According to HSE06 hybrid DFT, YPtAu2 [P4/mmm] has a theoretical band gap of 0.0 eV.

At the HSE06+D3 level, TiZrS3Se [Pm] shows a theoretical band gap of 0.9 eV.

According to TM, CoNiCu4 [P4/mmm] has a theoretical band gap of 0.0 eV.

According to DFT (PBEsol), CsKAgSb [P2_1/m] ((001) biaxial strain, ε = -1.2%) has a theoretical band gap of 1.0 eV.

At the r2SCAN meta-GGA level, Co3Nb2O8 [P-1] shows a theoretical band gap of 1.0 eV.

According to DFT (PBEsol), CaIrP [P-6m2] has a theoretical band gap of 0.0 eV.

At the GW (G0W0 from PBEsol) level, α-AgGaO2 [R-3m] (sheared by +2.25% between the [1-100] and [11-20] axes) shows a theoretical band gap of 1.7 eV. Measurements on unstrained AgGaO2 (3-layer polytype, R-3m) find a band gap of 2.5 eV (powder, diffuse reflectance).

According to r2SCAN meta-GGA, Ca2Sb2O7 [C2/m] has a theoretical band gap of 3.1 eV. Measurements on Ca2Sb2O7 (weberite, Imma) find a band gap of 3.9 eV.

According to r2SCAN meta-GGA, Ca2SSe [R-3m] has a theoretical band gap of 2.6 eV.

According to PBEsol+DMFT, YNi2Ga [R-3m] has a theoretical band gap of 0.0 eV.

According to DD-RSH-CAM, SnZn4Se5 [Imm2] (-0.5% biaxial strain in the (001) plane) has a theoretical band gap of 1.5 eV.

According to HSE06 hybrid DFT, BaPd2Cu3 [P6/mmm] (at the lattice parameters of BaNi2Cu3) has a theoretical band gap of 0.0 eV.

At the r²SCAN+SOC level, In2Sn [P6_3/mmc] shows a theoretical band gap of 0.0 eV.

According to HISS, CdZnPb2Sb4 [I-4] has a theoretical band gap of 0.0 eV.

According to r²SCAN+rVV10, Hf4GeC2S [P-6m2] has a theoretical band gap of 0.0 eV.

At the DD-RSH-CAM level, SrTiO3 [R-3c] shows a theoretical band gap of 4.3 eV. In the lab, SrTiO3 (cubic perovskite, Pm-3m) shows a band gap of 3.25 eV.

At the DFT (PBEsol) level, Sc4HfTiIn6 [I4/mmm] ((001) biaxial strain, ε = +0.75%) shows a theoretical band gap of 0.0 eV.

At the HSE06 hybrid DFT level, TaNbTi2C2 [P3m1] (on the lattice of TaNbMo2C2) shows a theoretical band gap of 0.0 eV.

At the HSE06 hybrid DFT level, HfSi2C3 [P3m1] shows a theoretical band gap of 1.7 eV.

At the rVV10 level, AlIn3O4Cl4 [Fmm2] shows a theoretical band gap of 2.3 eV.

At the DFT (PBEsol) level, Mg3Y2Mn [P4/mmm] shows a theoretical band gap of 0.0 eV.

At the HSE06 hybrid DFT level, YOF [P4/nmm] shows a theoretical band gap of 4.3 eV. Experiment gives YOF (R-3m) a band gap of 7.2 eV (powder).

According to HSE06+D3(BJ), TiSnS2Se2 [P-3m1] has a theoretical band gap of 0.5 eV.

According to HSE06 hybrid DFT, KGaSbH [R3m] has a theoretical band gap of 1.6 eV.